orthorhombic beryllium silicon nitride in Pna21 (at 5 GPa) was studied in r2SCAN, where its lowest optical phonon at the zone centre (negative if imaginary) equals 304.2 cm⁻¹, its mean electronic relative permittivity equals 4.258 and its long-wavelength refractive index (mean over directions) equals 2.063.
antiperovskite OPbSr3 was studied in r²SCAN+rVV10, where its volume equals 27 Å³/atom. As measured, it has a volume of 27.32 Å³/atom (diffraction).
lead(IV) sulfide in I4/mcm (+2.4% uniaxial strain along [100]) was studied in LDA, where its volume equals 22 Å³/atom.
TaWGeSi3 in P4mm (-0.8% biaxial strain in the (100) plane) was studied in PBEsol, where its lowest optical phonon at the zone centre (negative if imaginary) equals 137.6 cm⁻¹.
Pb7S3Se4 in R3m was studied in PBEsol, where its lattice constant a equals 4.254 Å, its lattice constant c equals 72.92 Å, its density equals 8.120 g/cm³ and its mean distance to the nearest neighbour equals 2.996 Å.
Within B3LYP, Rb2PtSe2 in Immm (+2.4% biaxial strain in the (100) plane) is found to have a volume of 33 Å³/atom.
Within MS-PBEl, NbSi2Zr in P21/m is found to have a density of states within about 0.2 eV of the Fermi level of 0.455 states/eV per atom.
Within r2SCAN, CdLiNaS3SeSn in P1 is found to have a formation energy of -1.0 eV/atom.